{"formula": "Au₃In₂₀MoSe₃₂", "sg": "#8", "xc": "r²SCAN+rVV10", "volume [Å³/atom]": 28}
{"formula": "Ta₅₄N", "sg": "#123", "case": "nonmagnetic calculation", "xc": "r2SCAN", "volume [Å³/atom]": 18}
{"formula": "Pt₂TiSi", "sg": "#62", "xc": "r2SCAN", "volume [Å³/atom]": 15}
{"formula": "Sr₂Sc₂(B₂O₅)(BO₃)₂", "sg": "#2", "xc": "r2SCAN", "volume [Å³/atom]": 12, "experimental value": "volume 11.60 Å³/atom (diffraction)"}
{"formula": "WSi₁₅C₁₆", "sg": "#217", "xc": "r²SCANh", "volume [Å³/atom]": 11}
{"formula": "CsPt", "sg": "#194", "xc": "r2SCAN", "volume [Å³/atom]": 37}
{"formula": "Mn₇AuN₂", "sg": "#123", "xc": "r2SCAN", "volume [Å³/atom]": 13}
{"formula": "Ca₃HfV₁₂O₃₂", "sg": "#12", "xc": "r²SCAN+U", "volume [Å³/atom]": 13}
{"formula": "orthorhombic ZnSb", "sg": "Pbca", "xc": "r²SCAN+rVV10", "volume [Å³/atom]": 24, "experimental value": "volume 24.41 Å³/atom (diffraction)"}
{"formula": "Ti₃NbGe₂C₂", "sg": "#156", "xc": "r2SCAN", "volume [Å³/atom]": 14}
{"formula": "Sm₂Ta₃O₈S₂", "sg": "#58", "xc": "r2SCAN", "volume [Å³/atom]": 14}
{"formula": "Bi₇Cu₁₆MnO₃₂", "sg": "#5", "xc": "r²SCAN+U", "volume [Å³/atom]": 11}